DFT results

r2SCAN+rVV10 predicts that Ag₂Pd₇F₁₈ (space group P2₁/c) has a volume of 12.6 Å³/atom.
r2SCAN gives ordered MgSe₀.₇₅S₀.₂₅ (space group Pm-3m) a volume of 19.7 Å³/atom.
r2SCAN gives ScV₄C₄ (space group I4/m) a volume of 10.5 Å³/atom.
r2SCAN predicts that Ta2MnSi6 (space group Immm) has a volume of 13.7 Å³/atom.
r2SCAN gives Sc6SbSe3 (space group P21/m) a volume of 22.4 Å³/atom.
HSE06 gives AgZn2InSe4 (space group I-42m) a volume of 25.6 Å³/atom.
r2SCAN gives thiospinel CuPt₂S₄ a volume of 17.7 Å³/atom.
r2SCAN+rVV10 gives Hf₂CuSi₂PSe (space group P4/nmm) a volume of 16.2 Å³/atom.
rev-vdW-DF2 predicts that CsNaS (space group P63/mmc) has a volume of 31.7 Å³/atom. As measured, CsNaS (P4/nmm) has a volume of 30.43 Å³/atom (diffraction).
r2SCAN+rVV10 predicts that Ag7Hg4AlSn3TcTe8Se8 (space group P1) has a volume of 28.6 Å³/atom.
r2SCAN+rVV10 predicts that ordered Hg₀.₃₁₂₅Cd₀.₆₈₇₅P₂ (space group P1) has a volume of 23.0 Å³/atom.
PBEsol predicts that CsZr₈W₄₄Bi₈ (space group P4/mmm) has a volume of 20.2 Å³/atom.
r2SCAN+rVV10 predicts that Nb₁₂Sb₇Te₂₁ (space group R3m) has a volume of 24.0 Å³/atom.
HSE06 predicts that GaReO4 (space group C2/m) has a volume of 10.3 Å³/atom.
r2SCAN+rVV10 gives Rb₂MgSnS₄ (space group I-42m) a volume of 26.4 Å³/atom.
r2SCAN gives RaLu2Se4 (space group Pnma) a volume of 28.7 Å³/atom.
r2SCAN+rVV10 gives WSi₂N₄ (space group R3m) a volume of 10.3 Å³/atom.
r2SCAN gives CsTiTa2S6 (space group P-62m) a volume of 26.3 Å³/atom.
r2SCAN gives PdSn₂ (space group I4₁/acd) a volume of 21.8 Å³/atom. Experimentally, PdSn2 (I41/acd) has a volume of 21.37 Å³/atom (diffraction).
r2SCAN predicts that Pt₂ZnGa (space group I4/mmm) has a volume of 14.4 Å³/atom.
r2SCAN+rVV10 predicts that La2S3 (space group Pnma) has a volume of 25.0 Å³/atom. In the lab, La2S3 (Pnma) shows a volume of 25.78 Å³/atom (diffraction).
r2SCAN+rVV10 predicts that Gd₄IrTe₃ (space group P2₁/m) has a volume of 28.4 Å³/atom.
r2SCAN gives Y₈Ir₂₄B₅ (space group Pm-3m) a volume of 15.2 Å³/atom.
r2SCAN predicts that Pt₁₀As₃Te₁₇ (space group P-1) has a volume of 24.9 Å³/atom.